DFT results

We ran PBE on orthorhombic Ru3NiGeSi2 (Pnma) and found that its largest local spin magnetic moment μ_spin is 0.000 μ_B.
When monoclinic WMoS2Se2 (Cm) (+0.75% biaxial strain parallel to (100)) is calculated with r²SCAN+D3(BJ) (remark: doubtful), the effective mass of electrons is 0.82 m_e.
When trigonal AuGaTe2 (P3m1) (+1% biaxial strain parallel to (0001)) is calculated with optB88-vdW (remark: doubtful), the average band velocity magnitude at E_F is 3.570 10⁵ m/s.
When rock-salt InP (Fm-3m) is calculated with LDA, the average volume per atom is 20 Å³/atom. Experiment gives InP (F-43m) a volume of 25.03 Å³/atom (diffraction).